Crystal	Symmetry	System	Method	Remark	Result	experiment
VSn2	P6_422, hexagonal	ε = +3.6% along [0001], all other strain components zero	PW91	-	net magnetic moment μ 0.24 μB/atom	-
ZnO	P42/mnm	-	HSE06	-	calculated energy gap 2.56 eV	ZnO (wurtzite, P63mc): band gap 3.37 eV (bulk)
Ni2OSBr2	Pmm2	-	rev-vdW-DF2	-	volume per atom 18.5 Å^3/atom	-
CuF2	-	free-standing 2D crystal, using the AgF2 cell parameters	r²SCAN	-	calculated energy gap 1.02 eV	-
Mg4Sb2O	I4/mmm, tetragonal	-	HSE06@PBE	-	calculated direct band gap 1.389 eV	-
IrCo2Ni	P-6m2, hexagonal	-	PBE	-	net magnetic moment μ 1.16 μB/atom	-
Hg2SSe	P3m1, trigonal	+1.5% axial strain in the [0001] direction	rev-vdW-DF2	-	strain energy 1.050 meV atom⁻¹; uniaxial tensile stress (negative in compression) 0.803 GPa	-
LuVS4	I4_1/amd, tetragonal	ε = -3% along [110], all other strain components zero	rSCAN	-	calculated direct band gap 0.824 eV	-
V3Mn3Sn2	Amm2, orthorhombic	under biaxial strain of -1.6% in the (001) plane	LDA	doubtful	net magnetic moment μ 0.38 μB/atom	-
Sn2GeSi	P3m1, trigonal	-	PBE	-	volume per atom 28.9 Å^3/atom	-
Pd3Cd3Al2	Pmm2, orthorhombic	-	PET-OMat-S (machine-learned potential)	-	volume per atom 17.3 Å^3/atom	-
PdS2	Pbca	-3% uniaxial strain along [001], other dimensions held	PBE+D3(BJ)	doubtful: the k-mesh, or the interpolation on it, may be too coarse	strain energy 2.231 meV atom⁻¹; uniaxial tensile stress (negative in compression) -1.361 GPa	-
GaB3N2P2	Imm2, orthorhombic	-	PET-OMat-S+D3(BJ) (machine-learned potential)	-	Voigt–Reuss–Hill shear modulus 30.26 GPa; modulus of elasticity (Hill average) 76.97 GPa; ν_H 0.272	-
Fe6AlPN2	I-42m	-	PET-OMat-S (machine-learned potential)	-	Voigt–Reuss–Hill shear modulus 75.77 GPa; modulus of elasticity (Hill average) 196.7 GPa; c11 274.9 GPa; c12 114.2 GPa; c13 95.62 GPa; c33 302.1 GPa	-
Li2TaSbO6	R3, rhombohedral	external pressure of 3 GPa	PBE	-	static dielectric constant κ 23.7	-
ScAlP2	P3m1, trigonal	-	PBEsol	-	formation energy -0.68 eV/atom	-
InGa3P4	R3m, rhombohedral	+2.4% biaxial strain parallel to (11-20), zero out-of-plane strain	PBE	-	hole effective mass (harmonic mean over directions) 0.193 m_0	-
Cd4S3Te	Amm2, orthorhombic	-	PET-OMat-S (machine-learned potential)	-	volume per atom 28.6 Å^3/atom	-
Ni3Cu3Sn2	R-3m, rhombohedral	-	SevenNet-l3i5 (machine-learned potential)	-	formation energy -0.08 eV/atom	-
K2TaNbO6	Fm-3m, cubic	-	PBE	-	volume per atom 13.0 Å^3/atom	-
1T'-TaTe2	C2/m	-1.5% uniaxial strain along [100]	PBE+D3(BJ)	-	cell length a 14.28 Å; length of lattice vector b 3.622 Å; unit cell dimension c 9.256 Å; crystallographic density D_x 9.651 g/cm^3; mean nearest-neighbour (NN) spacing 2.737 Å; min. Ta–1NN distance 2.670 Å	TaTe2 (C2/m): a = 14.76, b = 3.63, c = 9.32 Å (X-ray diffraction at room temperature, on the paper's own axes); unstrained TaTe2 (C2/m): density 9.4 g/cm³
Pb5Sn2S5Se2	R3m, rhombohedral	under biaxial strain of +3% in the (10-10) plane	PBE	-	unit cell dimension c 75.23 Å; crystallographic density D_x 6.654 g/cm^3; mean nearest-neighbour (NN) spacing 2.895 Å; min. S–1NN distance 2.872 Å; d_max from S to its first coordination shell 3.199 Å; lattice strain Δd/d_0 of the (10-10) planes -2.062 %	-
hcp Al	P6_3/mmc, hexagonal	under biaxial strain of +1% in the (0001) plane	PET-OMat-S (machine-learned potential)	without LO-TO splitting	highest phonon wavenumber at q = 0 (without LO–TO splitting) 283 cm-1	-
HfSi5N8	I-4, tetragonal	-	LDA	doubtful: the cell is unstable against strain in DFT	c11 151.9 GPa; c12 408.0 GPa; c13 192.9 GPa; c33 268.1 GPa; c44 120.3 GPa	-
TiAl2	Cmmm, orthorhombic	under biaxial strain of -2.4% in the (001) plane	PBEsol	-	volume per atom 15.1 Å^3/atom	unstrained TiAl2 (Cmmm): volume 16.09 Å³/atom (diffraction)
Pd4Se3S5	R3	-0.8% biaxial strain in the (0001) plane	r²SCAN	-	volume per atom 18.3 Å^3/atom	-
Ga7AlP2As6	R3, rhombohedral	-	GFN1-xTB (tight binding)	-	volume per atom 21.4 Å^3/atom	-
BaZnOS	Cmcm, orthorhombic	-	HSE06@PBE	-	calculated energy gap 3.50 eV	optical gap 3.9 eV (give or take 0.3, at an unstated temperature, by diffuse-reflectance spectroscopy)
B2NP	P3m1	-	GFN1-xTB (tight binding)	-	average DOS within approximately ±0.4 eV of the Fermi level 0.202 states/eV per atom	-
GaN	P63/mmc	-	SCAN	-	E − E_WZ 609.7 meV atom⁻¹	-
cubic LaAlO3	Pm-3m, cubic	+4.5% biaxial strain parallel to (111), zero out-of-plane strain	GW (G₀W₀@PBE)	-	calculated direct band gap 4.527 eV	unstrained LaAlO3 (perovskite, R-3c): band gap 5.6 eV
Y2CuO4	I4/mmm	-	WC	-	average DOS within approximately ±0.2 eV of the Fermi level 0.097 states/eV per atom	-